{"compound": "HfTiSi2", "space_group": "Cmmm", "method": "LAK", "remark": "doubtful", "average vF [10⁵ m/s]": 4.254}
{"compound": "Mn2BO3F", "space_group": "Pnma", "method": "PBE+U", "atomic volume [Å³/atom]": 11.4}
{"compound": "Bi2ScIn3N6", "space_group": "C2", "method": "PBEsol", "calculated electronic band gap [eV]": 0.44}
{"compound": "2H-WS2", "measured": "volume = 17.68 Å³/atom (diffraction)", "method": "GFN1-xTB (tight binding)", "remark": "doubtful: it relaxed to a cell whose proportions differ from the given one's by over 8%", "atomic volume [Å³/atom]": 17.1}
{"compound": "PbSc2TiO6", "space_group": "R32", "system": "at 3 GPa", "method": "LDA", "atomic volume [Å³/atom]": 11.8}
{"compound": "CrF2", "space_group": "P2_1/c", "system": "+0.75% uniaxial strain along [100]", "measured": "unstrained CrF2 (P21/c): volume = 12.96 Å³/atom (diffraction)", "method": "PBEsol", "atomic volume [Å³/atom]": 13.0}
{"compound": "AgGaOS", "space_group": "Pmm2", "system": "-3.6% biaxial strain in the (010) plane", "method": "r2SCAN+D3(BJ)", "calculated electronic band gap [eV]": 0.00}
{"compound": "rock-salt SrS", "space_group": "Fm-3m", "measured": "smallest direct gap = 4.83 eV (NaCl structure, 2 K, at X)", "method": "HSE06", "calculated smallest valence-to-conduction band gap at the same k-point [eV]": 4.019}
{"compound": "GeSiO4", "space_group": "Cmmm", "system": "-1.2% uniaxial strain along [100]", "method": "SevenNet-l3i5 (machine-learned potential)", "atomic volume [Å³/atom]": 8.7}
{"compound": "TaNbP2", "space_group": "Imm2", "system": "-0.8% biaxial strain in the (001) plane", "method": "SevenNet-l3i5 (machine-learned potential)", "strain energy [meV/atom]": 2.384, "mean in-plane normal stress in the tension-positive convention [GPa]": -2.969}
{"compound": "PbS", "system": "sheet", "method": "PBEsol", "conduction band minimum below the vacuum level [eV]": 2.90}
{"compound": "KCoZrF7", "space_group": "Cmcm", "method": "r2SCAN", "largest local magnetic moment (spin contribution) [μ_B]": 2.770}
{"compound": "hexagonal CoNiP", "space_group": "P-62m", "method": "PET-OMat-S (machine-learned potential)", "atomic volume [Å³/atom]": 10.8}
{"compound": "zinc blende AlP", "space_group": "F-43m", "method": "PBE", "atomic volume [Å³/atom]": 20.9}
{"compound": "Si", "space_group": "C2/m", "system": "+3.6% uniaxial strain along [100]", "measured": "unstrained Si (Fd-3m): hole mass = 0.49 m_e (300 K)", "method": "PBEsol", "remark": "doubtful: the gap is so narrow that the bands may be inverted", "directionally averaged hole effective mass (harmonic mean) [m₀]": 0.241}
{"compound": "GaAl4As4Sb", "space_group": "R3m", "method": "PBEsol", "calculated electronic band gap [eV]": 0.43}
{"compound": "Ga3Se2S", "system": "sheet", "method": "PBE", "ionization energy [eV]": 5.91}
{"compound": "TaW2TiSe8", "space_group": "Pmm2", "method": "optB88-vdW", "remark": "doubtful: it includes the strain energy of another functional's geometry", "E_f [eV/atom]": -0.69}
{"compound": "WMo3S8", "space_group": "Imm2", "system": "+1.8% shear strain between [100] and [001]", "method": "PBE+D3(BJ)", "average distance from each atom to its closest neighbor [Å]": 2.394, "shortest bond length from Mo to its first coordination sphere [Å]": 2.392, "longest center-to-vertex distance in the Mo coordination polyhedron [Å]": 2.408}
{"compound": "LaLuAl2O6", "space_group": "P-3m1", "method": "PBEsol", "directionally averaged hole effective mass (harmonic mean) [m₀]": 1.921}
{"compound": "SnSi3O8", "space_group": "P2/m", "method": "PBEsol", "mass density [g cm⁻³]": 5.159, "average distance from each atom to its closest neighbor [Å]": 1.812, "unit-cell parameter a [Å]": 4.310, "length of lattice vector b [Å]": 2.816, "lattice parameter c [Å]": 8.775, "cell angle beta (conventional cell) [°]": 90.30}
{"compound": "Au3Ag3Sn2", "space_group": "Amm2", "system": "-3.6% biaxial strain in the (001) plane", "method": "PBE", "remark": "doubtful", "strain energy [meV/atom]": 12.40}
{"compound": "Sb2Se2Te", "space_group": "R3m", "method": "GW (G0W0 from PBE)", "remark": "doubtful: the step to a band edge, which was taken from another method's bands, may not hold here", "calculated smallest valence-to-conduction band gap at the same k-point [eV]": 0.246}
{"compound": "MnPd2", "space_group": "Pnma", "system": "+1.5% uniaxial strain along [001], other dimensions held", "measured": "unstrained MnPd2 (orthorhombic, Pnma): ordered moment = 4 μB (powder, for Mn, sample with 32 at% Mn, neutron diffraction)", "method": "PBE", "density of states N(E) averaged over approximately EF ± 0.4 eV [states/eV per atom]": 0.478, "largest local magnetic moment (spin contribution) [μ_B]": 3.811}
{"compound": "Al5P3As2", "space_group": "R3m", "method": "PBE", "lowest q = 0 optical phonon frequency ν_opt (minus sign if imaginary) [cm⁻¹]": 56.70}
{"compound": "Ge3Si3N8", "space_group": "Pm", "method": "PBEsol", "average electron effective mass [m₀]": 0.36}
{"compound": "SiGe", "space_group": "P1", "system": "at 10 GPa", "method": "SevenNet-0 (machine-learned potential)", "remark": "doubtful", "lowest q = 0 optical phonon frequency ν_opt (minus sign if imaginary) [cm⁻¹]": 62.52}
{"compound": "KNi2Se2", "space_group": "I4/mmm", "system": "+2% biaxial strain in the (001) plane", "measured": "unstrained KNi2Se2 (I4/mmm): band gap = 0 eV (metallic, no gap)", "method": "WC", "calculated electronic band gap [eV]": 0.00}
{"compound": "Al2TaNbO8", "space_group": "Cm", "system": "-1% biaxial strain in the (001) plane", "method": "PET-MAD-S 1.6+D3(BJ) (machine-learned potential)", "atomic volume [Å³/atom]": 11.7}
{"compound": "HfVN2F2", "space_group": "Pm", "system": "+1.5% shear strain between [100] and [010]", "method": "PBEsol", "density of states N(E) averaged over approximately EF ± 0.2 eV [states/eV per atom]": 0.414, "spin polarisation of the electronic states near the Fermi level [%]": 99.89, "largest local magnetic moment (spin contribution) [μ_B]": 0.763, "strain energy [meV/atom]": -0.521, "σ_shear [GPa]": -0.669}
{"compound": "VFeO3", "space_group": "R32", "method": "PBE", "density of states N(E) averaged over approximately EF ± 0.2 eV [states/eV per atom]": 0.864, "spin polarisation of the electronic states near the Fermi level [%]": 5.25, "largest local magnetic moment (spin contribution) [μ_B]": 3.466}
{"compound": "RuCoSi4", "space_group": "R-3m", "system": "at 7.5 GPa", "method": "PBEsol", "atomic volume [Å³/atom]": 13.1}